Simulation summary

Q: What does TASK give for the (110) surface of NbW2Mo (space group F-43m) (9.0 Å film) (remark: doubtful)?
A: The DOS within ~0.2 eV of E_F is 0.568 states/eV per atom.

Q: What does HSE12 give for rhombohedral Al5P2As2Sb (space group R3m)?
A: The theoretical energy band gap is 1.16 eV.

Task: estimate the DFT (LDA) result for beta-sodium azide(10-10) surface (7.4 Å thin film).
Answer: theoretical energy band gap 1.60 eV

Task: estimate the DFT (r2SCAN) result for Cu_Mg (next to 3 Ga, 2 Mg and 3 Zn) in hexagonal Mg10Zn3Ga3 (space group P-62m) (substitution level 1/20) (remark: doubtful).
Answer: DOS within ~0.4 eV of E_F 0.345 states/eV per atom

Task: estimate the DFT-PBEsol result for tetragonal MnAuAg(110) surface (space group I4mm) (4.7 Å thin film).
Answer: E_surf 1.20 J/m²

Task: estimate the DFT (LDA) result for the (110) surface of Co4NiAl5 (space group P4/mmm) (4.0 Å film).
Answer: theoretical energy band gap 0.00 eV

Task: estimate the SevenNet-l3i5 (machine-learned potential) result for Al_Zn (next to 1 W, 5 Zn and 8 Zr) in tetragonal Zr4WZn3 (space group P4/mmm) (substitution level 1/12) (remark: doubtful: it relaxed to a cell whose proportions differ from the given one's by over 8%).
Answer: substitutional energy -0.54 eV

Task: estimate the hybrid DFT (HSE06) result for Cu_Pd in monoclinic LaPdAl11 (space group C2/m) (substitution level 1/4).
Answer: DOS within ~0.4 eV of E_F 0.378 states/eV per atom

Q: What does vdW-DF2 give for neutral H_i in monoclinic LiOsCl6 (space group C2/m) (supercell of 32 atoms) (remark: doubtful)?
A: The total spin magnetic moment of the cell is 0.138 μB and the largest atomic spin magnetic moment is 1.761 μB.

Q: What does DFT (r2SCAN) give for tetragonal NbGeAs(100) surface (space group P4/nmm) (5.3 Å thin film)?
A: The DOS within ~0.2 eV of E_F is 0.817 states/eV per atom.

Task: estimate the vdW-DF3-opt2 result for neutral Sr_i in monoclinic Sr3Pd7Si2 (space group C2/m) (supercell of 36 atoms).
Answer: DOS within ~0.4 eV of E_F 0.411 states/eV per atom

Q: What does AK13 give for Hf2TiVO8 (space group Pmmm)?
A: The theoretical maximum bandgap in the neighbourhood of the Fermi energy is 0.421 eV and the theoretical energy gap between occupied and unoccupied states is 0.350 eV.

Q: What does hybrid DFT (HSE06) give for monoclinic YSc4AlN6 (space group Pm)?
A: The theoretical maximum bandgap in the neighbourhood of the Fermi energy is 1.222 eV and the theoretical energy gap between occupied and unoccupied states is 1.222 eV.

Q: What does optB86b-vdW give for neutral Rh_Si (9-fold site) in hexagonal HfRh6Si4 (space group P-6m2) (supercell of 33 atoms)?
A: The DOS within ~0.4 eV of E_F is 0.635 states/eV per atom.

Q: What does DFT-PBEsol give for Sb_Se in trigonal Th2N2Se (space group P-3m1) (substitution level 1/6) (remark: doubtful: the moment doesn't fit the electron count, so bands are partly filled on this k-mesh)?
A: The total spin magnetic moment of the cell is 0.750 μB and the largest atomic spin magnetic moment is 0.316 μB.

Task: estimate the r2SCAN+SOC result for Au_Pd (next to 3 Cd and 6 La) in trigonal LaPdCd (space group P31m) (substitution level 1/9).
Answer: DOS within ~0.4 eV of E_F 0.690 states/eV per atom

Task: estimate the hybrid DFT (HSE06) result for neutral Cu_i in hexagonal Ca6FeN5 (space group P6_3/mcm) (24 atoms per supercell, pure elements as reference) (remark: doubtful: it includes the strain energy of another functional's geometry).
Answer: defect formation energy 1.82 eV

Task: estimate the DFT-PBEsol result for neutral Ir_Ru (site 1 of 2) in tetragonal Ru2IrCuAl4 (space group P4/mmm) (32 atoms per supercell, pure elements as reference).
Answer: defect formation energy -0.73 eV

Task: estimate the DFT-PBEsol result for Bi_Sn (next to 3 Ag and 6 Lu) in trigonal LuAgSn (space group P31m) (substitution level 1/9).
Answer: DOS within ~0.4 eV of E_F 0.266 states/eV per atom

Q: What does hybrid DFT (HSE06) give for Sb_Ti in tetragonal strontium titanate (space group I4/mcm) (substitution level 1/8)?
A: The theoretical maximum bandgap in the neighbourhood of the Fermi energy is 3.488 eV and the theoretical energy gap between occupied and unoccupied states is 0.000 eV.
Experiment gives undoped SrTiO3 (perovskite, I4/mcm) a band gap of 3.26 eV (single crystal, 3 K, optical absorption).

Task: estimate the vdW-DF-cx result for the (11-20) surface of InBiTe2 (space group R-3m) (4.5 Å film).
Answer: CBM depth below vacuum 3.96 eV

Q: What does r2SCAN+D3(BJ) give for orthorhombic La5AuSn2 (space group Pbam)?
A: The DOS within ~0.4 eV of E_F is 0.876 states/eV per atom.

Task: estimate the optB88-vdW result for orthorhombic SrMg4Ga2 (space group Cmmm) (remark: doubtful: it includes the strain energy of another functional's geometry).
Answer: E_f -0.27 eV atom⁻¹

Q: What does SG4 give for Ru substituting for Rh in Rh2CuSi (space group Fm-3m) (1 in 16) (remark: doubtful: it includes the strain energy of another functional's geometry)?
A: The substitutional energy is 0.72 eV.

Q: What does DFT-PBEsol give for orthorhombic MgZn2S2Te(100) surface (space group Imm2) (10.0 Å thin film)?
A: The ionisation energy is 5.23 eV.

Q: What does r2SCAN+SOC give for triclinic Mg2MnI3Br3 (space group P1)?
A: The net magnetization is 0.56 Bohr magnetons per atom.

Task: estimate the r2SCAN+D3(BJ) result for monoclinic Be3Se2S (space group C2/m).
Answer: bulk modulus K 39 GPa

Q: What does DFT-PBEsol give for tetragonal Hg3SeTe2 (space group I-4m2)?
A: The volume per atom is 32.7 Å³ per atom.

Q: What does DFT-PBEsol give for tetragonal SrMg4Ag2(001) surface (space group P4_2/mnm) (6.8 Å thin film)?
A: The E_surf is 0.85 J/m².

Task: estimate the DFT (r2SCAN) result for As_Mo in A15 Mo3Ge (substitution level 1/24).
Answer: DOS within ~0.4 eV of E_F 0.499 states/eV per atom

Q: What does DFT (r2SCAN) give for Bi_Sn in monoclinic SnTi3O7 (space group P2_1/m) (substitution level 1/4)?
A: The substitutional energy is 0.81 eV.

Task: estimate the BEEF-vdW result for an atomically thin sheet of monoclinic In7GaSe5S3 (space group Pm) (2L) (remark: doubtful).
Answer: CBM depth below vacuum 4.68 eV